PET-OMat-S (machine-learned potential) run on triclinic ZrReSe4 (P-1), Zr_Re^{0}, 36-atom supercell, elemental reference states (remark: doubtful: it includes the strain energy of another functional's geometry) finished: energy of formation = -2.7 eV
TM run on monoclinic TaW3N4 (C2) (remark: doubtful: it includes the strain energy of another functional's geometry) finished: alloy formation enthalpy from the I41md parent compounds WN and TaN = -6.087 meV per atom
DFT-r2SCAN run on NiFe (P4/nmm), (100) surface, 3.7 Å film finished: mean density of states in a window of roughly ±0.2 eV centred on E_F = 0.752 states/eV per atom, electron spin polarization in an energy window around E_F = -63.75 %, maximum local spin moment = 3.049 Bohr magnetons
DFT-PBEsol run on tetragonal Pt3Cu2Al10 (I4/mmm), H_i^{0}, 30 atoms per supercell finished: mean density of states in a window of roughly ±0.4 eV centred on E_F = 0.337 states/eV per atom
DFT (LDA) run on tetragonal Mg3TaIr4 (P4/mmm) finished: mean density of states in a window of roughly ±0.4 eV centred on E_F = 0.257 states/eV per atom
DFT-PBEsol run on (110)-oriented cubic Ti3Ir surface (Fm-3m), film 8.8 angstroms in thickness finished: E_surf = 2.2 J/m^2
mBEEF run on Y4As3Sb (Cmmm), Ge substituting for Sb, 1 in 4 finished: mean density of states in a window of roughly ±0.4 eV centred on E_F = 0.178 states/eV per atom
DFT (LDA) run on (110)-oriented tetragonal RbK2H2F surface (I4/mmm), film 11.2 angstroms in thickness finished: electron affinity = 0.8 eV
DFT-r2SCAN run on Zr2C (P-3m1) finished: mean density of states in a window of roughly ±0.4 eV centred on E_F = 0.737 states/eV per atom
DFT-r2SCAN run on monoclinic ZnSi3O7 (Cc), B_Si (site 2 of 3), 1 out of 12 finished: total magnetization of the cell = 1 Bohr magnetons, maximum local spin moment = 0.125 Bohr magnetons
vdW-DF2 run on (110)-oriented orthorhombic MoNiP surface (Pnma), film 9.2 angstroms in thickness finished: work function Φ = 4.8 eV
DFT-PBEsol run on tetragonal BaMoO4, P_Mo, 1 out of 4 finished: a-axis length = 5.500 Å, unit-cell edge length c = 12.71 Å, ⟨d⟩ from the doped site to its 4 NNs = 1.552 Å, ΔV/V (per-atom volumes) = -2.051 %
r2SCAN+SOC run on tetragonal LaAu5Ga2Sn (P4/mmm), Va_Au^{0} (8-fold site), 36 atoms per supercell finished: mean density of states in a window of roughly ±0.4 eV centred on E_F = 0.387 states/eV per atom
r2SCAN+D3(BJ) run on HfZrI4Cl2 (C2) finished: average nearest-neighbor distance around I (CN = 2) = 2.884 Å
MS0 run on FeCoPt (I4mm), (100) surface, 4.0 Å film finished: mean density of states in a window of roughly ±0.2 eV centred on E_F = 0.802 states/eV per atom, electron spin polarization in an energy window around E_F = -48.38 %, maximum local spin moment = 3.137 Bohr magnetons
PET-OMat-S+D3(BJ) (machine-learned potential) run on trigonal Ga4Al4Te3Se5 (P3m1), Va_Te^{0} (site 2 of 3), 48-atom supercell, elemental reference states finished: energy of formation = 1.6 eV
DFT-HSE06 run on (110)-oriented tetragonal ordered RuGe0.5Sn0.5 surface (P4/mmm), film 8.7 angstroms in thickness finished: work function Φ = 4.7 eV
DFT-HSE06 run on hexagonal RbAuTe (P6_3/mmc), As_Te, 1 out of 8 (remark: doubtful: it includes the strain energy of another functional's geometry) finished: substitution energy = 1.1 eV
mBEEF run on monoclinic In4GaTe3Se2 (Cm) finished: mean density of states in a window of roughly ±0.4 eV centred on E_F = 0.406 states/eV per atom
PET-OMat-S (machine-learned potential) run on tetragonal YNiP2 (I-4m2), As_P, 1 out of 18 finished: substitution energy = 0.5 eV
DFT-PBEsol run on (10-10)-oriented rhombohedral Pt3Cu surface (R-3m), film 4.7 angstroms in thickness finished: mean nearest-neighbor separation = 2.534 Å, film thickness measured between the outermost atomic centers = 4.638 Å, smallest interatomic separation = 2.477 Å
LAK run on chalcopyrite MgSiP2, W_Si, 1 out of 10 finished: calculated largest gap near E_F = 1.162 eV, calculated HOMO-LUMO gap = 0.500 eV [lab value: undoped MgSiP2 (chalcopyrite, I-42d): band gap = 2.34 eV (UV-vis-NIR transmittance)]
N12 run on tetragonal HfZr4TiN6 (P4mm), Se_N (site 6 of 6), 1 out of 24 finished: mean density of states in a window of roughly ±0.4 eV centred on E_F = 0.382 states/eV per atom
PET-MAD-S 1.6 (machine-learned potential) run on triclinic Y4AlCl5 (P-1), Va_Y^{0} (next to 2 Al and 4 Cl), 30-atom supercell, elemental reference states finished: energy of formation = 1.2 eV